{"compound": "CsFeF3", "space_group": "C2/c, no. 15", "method": "r2SCAN+U and HSE06", "static εr": 6.7}
{"compound": "Nd5O4(TeO3)2Cl3", "space_group": "C2/m, no. 12", "method": "r²SCAN", "static εr": 17.6}
{"compound": "Ca2TiTaO6", "space_group": "C2/m, no. 12", "method": "r2SCAN+U and HSE06", "static εr": 35.0}
{"compound": "ReTe2", "space_group": "P-1, no. 2", "method": "r2SCAN and r2SCAN+rVV10", "static εr": 15.7}
{"compound": "LiInGeO4", "space_group": "Pnma", "method": "r²SCAN", "static εr": 10.0}
{"compound": "double perovskite Ca3WO6", "expt.": "static permittivity 15.3 (polycrystal, microwave dielectric measurement)", "method": "r²SCAN", "static εr": 23.9}
{"compound": "KSi", "space_group": "I41/acd", "method": "r²SCAN", "static εr": 10.4}
{"compound": "YCu2O4", "space_group": "C2/c, no. 15", "method": "PBEsol+U", "static εr": 15.0}
{"compound": "ZnS", "space_group": "P6_3mc, no. 186", "expt.": "ZnS (zincblende, F-43m): static permittivity 8.1", "method": "r²SCAN", "static εr": 8.5}
{"compound": "LaBiV2O8", "space_group": "I-4m2, no. 119", "method": "r²SCAN", "static εr": 44.4}
{"compound": "CrO2F2", "space_group": "P2_1/c, no. 14", "method": "r2SCAN and r2SCAN+rVV10", "static εr": 5.3}
{"compound": "Sr4VMoO8", "space_group": "C2/m, no. 12", "method": "r2SCAN+U and HSE06", "static εr": 20.0}
{"compound": "BiCoO(AsO4)", "space_group": "P-1, no. 2", "method": "r2SCAN+U and HSE06", "static εr": 13.2}
{"compound": "Ba5Ru2O9Br2", "space_group": "P6_3/mmc, no. 194", "method": "r2SCAN and HSE06", "static εr": 12.4}
{"compound": "Sr2MgP2", "space_group": "Ibam", "method": "r2SCAN and r2SCAN+rVV10", "static εr": 15.8}
{"compound": "YSiTe3", "space_group": "P-31m, no. 162", "method": "r2SCAN and r2SCAN+rVV10", "static εr": 11.1}